Crystal  Space group  measured  Method  Result
1T-vanadium dichloride  -  a = 3.6, c = 5.83 Å (CdI2 type, X-ray powder diffraction)  DFT-HSE06  lattice parameter a 3.605 Å; unit-cell edge length c 6.760 Å
perovskite potassium nickel trifluoride  -  a = 4.013 Å (perovskite, cubic or pseudocubic cell)  r²SCANh  lattice parameter a 3.991 Å
Au3Ho  Pmmn  a = 4.966, b = 6.06, c = 5.086 Å (diffraction, on the paper's own axes)  HSEsol  lattice parameter a 4.945 Å; unit-cell edge length b 6.065 Å; unit-cell edge length c 5.040 Å
CuDyGe  P6_3mc  a = 4.231, c = 7.179 Å (polycrystal, 300 K, powder XRD)  RPBE  lattice parameter a 4.289 Å; unit-cell edge length c 7.421 Å